DFT results

As measured, Li3NbO4 (I23) has a volume of 9.36 Å³/atom (diffraction). r²SCAN+rVV10 predicts that Li3NbO4 [C2/m] has a volume per atom of 11 Å^3/atom.
When YNaO2 (C2/c) is measured, the volume is 13.62 Å³/atom (diffraction). DFT (r2SCAN) predicts that YNaO$_{2}$ [R$\bar{3}$m, rhombohedral] has a volume per atom of 14 Å^3/atom.
DFT (PBEsol) predicts that Zn$_{4}$Re [I4/m, tetragonal] has a volume per atom of 14 Å^3/atom.
DFT (PBEsol) gives YBa$_{2}$AsO$_{6}$ [Fm$\bar{3}$m, cubic] a volume per atom of 14 Å^3/atom.
In the lab, AuSrSb (P63/mmc) shows a volume of 27.40 Å³/atom (diffraction). r²SCAN+rVV10 predicts that AuSrSb [P6$_{3}$/mmc, hexagonal] has a volume per atom of 28 Å^3/atom.
DFT (r2SCAN) gives SrU2O7 [R-3m] a volume per atom of 13 Å^3/atom.
r²SCAN+rVV10 gives SnBa$_{3}$Si$_{2}$O$_{9}$ [C2/c, monoclinic] a volume per atom of 18 Å^3/atom.
Experimentally, Au2BaP4 (Fddd) has a volume of 22.54 Å³/atom (293 K, diffraction). r²SCAN+rVV10 predicts that Au$_{2}$BaP$_{4}$ [Fddd, orthorhombic] has a volume per atom of 23 Å^3/atom.